DFT results

Sc2TaNbN4 (P3m1, trigonal), +1.2% biaxial strain in the (11-20) plane
functional: GGA-PBE
volume: 11.2 Å³/atom

W2Mo2SeTe7 (P3m1)
functional: GGA-PBE
hole mass (harmonic mean over directions): 1.307 m_e

Zn2SeS (P3m1, trigonal), +1% uniaxial strain along [11-20]
functional: PET-OMat-S (machine-learned potential)
volume: 22.0 Å³/atom

cubic SrZrO3 (Pm-3m)
functional: GGA-PBE
lattice constant a: 4.165 Å
density: 5.214 g/cm³
mean distance to the nearest neighbour: 2.255 Å
measured: a = 4.154 Å (cubic perovskite), density = 5.48 g/cm³ (cubic, theoretical (X-ray) density)

SiGe (P6_3/mmc, hexagonal)
functional: WC
remark: doubtful: it includes the strain energy of another functional's geometry
energy relative to the P3m1 structure: 274.4 meV/atom

Ge2Sb2S5 (Cm, monoclinic)
functional: LDA
volume: 22.0 Å³/atom

Ge2N2O (Cmc2_1, orthorhombic), +2.4% biaxial strain in the (100) plane, other dimensions held
functional: GGA-PBE
mean in-plane stress, positive in tension: 4.962 GPa

PdZnAl4 (I422, tetragonal), +2.4% biaxial strain in the (100) plane
functional: GGA-PBE
lattice constant c: 5.141 Å
density: 4.659 g/cm³
mean distance to the nearest neighbour: 2.641 Å
shortest distance from Pd to its first shell of neighbours: 2.571 Å
longest distance from Pd to its first shell of neighbours: 2.688 Å
strain normal to the (100) plane: -2.637 %

Ge (germanium)
functional: GGA-PBE
bulk modulus: 59 GPa
measured: bulk modulus = 77.2 GPa

Cd2SSe (P3m1), +1.5% uniaxial strain along [0001]
functional: GGA-PBEsol
volume: 26.4 Å³/atom

AgBiO2 (C2/c, monoclinic), on the lattice of KBiO2
functional: HSE06@PBE
calculated smallest direct gap: 2.199 eV

ZrTi3V2N6 (Pmm2)
functional: GFN1-xTB (tight binding)
shear modulus (Hill average): 115.8 GPa
Young's modulus (Hill average): 298.1 GPa
Poisson's ratio (Hill average): 0.288
longitudinal speed of sound in a polycrystal: 7.607 km/s
transverse speed of sound in a polycrystal: 4.154 km/s
elastic Debye temperature: 671.1 K

InAlN2 (P3m1, trigonal), +1.6% biaxial strain in the (0001) plane, other dimensions held
functional: WC
energy relative to the unstrained cell: 7.342 meV/atom
mean in-plane stress, positive in tension: 5.357 GPa

TlGaBi2 (P4/mmm, tetragonal), at 1.5 GPa
functional: PET-MAD-S 1.6 (machine-learned potential)
volume: 28.3 Å³/atom

TaTi4C5 (R-3m, rhombohedral), -1.5% uniaxial strain along [0001]
functional: GGA-PBEsol
volume: 10.1 Å³/atom

SnSi4 (Cm, monoclinic), -1% biaxial strain in the (010) plane
functional: HSE06@PBE
remark: doubtful: the k-points may have missed a band edge, or a crossing of bands
calculated band gap: 0.80 eV

Hf3W3Al2C4 (P3m1, trigonal)
functional: SCAN
density of states within about 0.4 eV of the Fermi level: 0.349 states/eV per atom

Mn3Fe3SnGe (P-6m2, hexagonal), at 10 GPa
functional: GGA-PBEsol
lattice constant a: 5.139 Å
lattice constant c: 4.101 Å
density: 9.273 g/cm³
mean distance to the nearest neighbour: 2.458 Å
shortest distance from Ge to its first shell of neighbours: 2.560 Å
longest distance from Ge to its first shell of neighbours: 2.572 Å

Mn2Ir2SnSi (Pmn2_1, orthorhombic)
functional: PET-OMat-S (machine-learned potential)
shear modulus (Hill average): 37.17 GPa
Young's modulus (Hill average): 99.90 GPa

In6N3P2As (P3m1, trigonal)
functional: MACE-MPA-0 (machine-learned potential)
formation energy: 0.05 eV/atom

Cd2WMoO8 (P2, monoclinic)
functional: MACE-MPA-0 (machine-learned potential)
shear modulus (Hill average): 37.33 GPa
Young's modulus (Hill average): 100.4 GPa
Poisson's ratio (Hill average): 0.345
longitudinal speed of sound in a polycrystal: 4.891 km/s
transverse speed of sound in a polycrystal: 2.378 km/s
elastic Debye temperature: 336.1 K

Sn2TeS (P4/mmm, tetragonal), on the lattice of Pb2TeS
functional: GGA-PBE
elastic constant C44: 16.27 GPa
Poisson's ratio (Hill average): 0.204
longitudinal speed of sound in a polycrystal: 3.489 km/s
transverse speed of sound in a polycrystal: 2.127 km/s
elastic Debye temperature: 221.2 K

cubic perovskite potassium trifluoromanganate (Pm-3m, cubic)
functional: r²SCAN
elastic Debye temperature: 417.8 K
measured: Debye temperature = 408.7 K (cubic perovskite, 298 K, from elastic constants, from room-temperature elastic constants, Hill average, ultrasonic pulse)

fluorite-type PtGa2 (Fm-3m, cubic)
functional: r²SCAN
density of states within about 0.2 eV of the Fermi level: 0.356 states/eV per atom
mean Fermi velocity: 11.32 10⁵ m/s
shear modulus (Hill average): 20.15 GPa
Young's modulus (Hill average): 57.58 GPa
elastic constant C11: 155.2 GPa
elastic constant C12: 125.0 GPa

Na3AsSe4 (P-421c), +1.5% biaxial strain in the (001) plane
functional: PET-OMat-S (machine-learned potential)
energy relative to the unstrained cell: 1.188 meV/atom
mean in-plane stress, positive in tension: 0.483 GPa

CuMgAsBr, 2D sheet
functional: GGA-PBEsol
remark: doubtful
work function: 5.39 eV

Ga2AlN3 (P3m1, trigonal)
functional: PBE0@PBE
calculated band gap: 4.33 eV
measured: Ga2AlN3 (alloy, P63mc): band gap = 4.09 eV (film, photoluminescence peak)

AlB2N2P (Cm, monoclinic)
functional: HSEsol
calculated smallest direct gap: 2.341 eV

pyrochlore-type indium pyrosilicate
functional: PET-OMat-S (machine-learned potential)
volume: 9.9 Å³/atom
measured: In2Si2O7 (C2/m): volume = 11.89 Å³/atom (300 K, diffraction)

tetragonal rutile tin(IV) oxide, +1% biaxial strain in the (001) plane
functional: GLLB-SC
calculated smallest direct gap: 2.495 eV
measured: SnO2 (P42/mnm): band gap = 3.5 eV (n-type electrode)

Sc2GaN3 (P-6m2, hexagonal)
functional: GGA-PBEsol
calculated band gap: 0.84 eV

B2 cobalt monoaluminide
functional: r²SCAN+rVV10
bulk modulus: 202 GPa
measured: bulk modulus = 162 GPa